Computed values

Formula; Space group; Case; Theory; Remark; Computed Eg [eV]; experimental value
Al₃O₄(OH); Cc; -; DD-r²SCANH; -; 10.01; -
Nd2Ti2O7; Fd-3m; -; r²SCAN+U; 4f levels left out; 3.43; -
Ca₃LaAsSe₃; I4̄3m; -; HSE06; -; 1.79; -
Ba₃Y₂O₅; I4/mmm; -; r²SCAN+rVV10; -; 0.00; -
BaYHO2; P3221; -; DD-r²SCANH with spin-orbit coupling; -; 6.21; -
BiSeO₄; P1̄; -; HSE06+D3; -; 4.01; -
Na₂ZnNiO₄; C2/c; -; HSE06; -; 2.44; -
FeAsO₃(SO₄); P3̄; -; r²SCAN+U+rVV10; -; 2.11; -
cubic Hf3N4; I-43d; -; TASK; -; 1.71; band gap 1.8 eV (at an unstated temperature, by x-ray absorption and emission)
Ba₂PtH₄; Pnma; -; r²SCAN+rVV10; -; 1.30; -
TiNi₁₄Si; P4/mmm; -; r2SCAN; -; 0.00; -
Au₆PbSn; P4/nmm; -; r²SCAN+rVV10; -; 0.00; -
Ti₃₄N₄₁; Amm2; -; r2SCAN; -; 0.00; -
HfZrO4; P21/c; -; HSE06; -; 5.49; -
Ba₂CaMoO₆; I4/m; -; DD-r²SCANH with spin-orbit coupling; -; 4.33; -
CH; P-3m1; -; HSE06; -; 4.82; -
Ta₄CN₃H₃; P6̄m2; -; r2SCAN; -; 0.00; -
Si₆C₆H₇; Cm; -; HSE06; -; 4.34; -
In₁₂Ga₁₁Ge₂P₂₃; Pm; start: HSE06; GW (G₀W₀@HSE06); -; 0.80; -
Ba₂GaNbO₆; P3̄m1; -; HSE06; -; 4.59; -
hexagonal antiperovskite Ba₃SbN; P6₃/mmc; -; HSE06; -; 1.48; -
NbNi₄IrCuTe₂; C2/m; -; r2SCAN; -; 0.00; -
wurtzite ZnTe; P63mc; -; HSE06; -; 2.33; ZnTe (P63mc): band gap 2.3 eV (nanostructure, micro-photoluminescence of single nanowires at room temperature)
Ca₄ScGaAl₂O₁₀; P2₁/c; -; HSE06; -; 4.68; -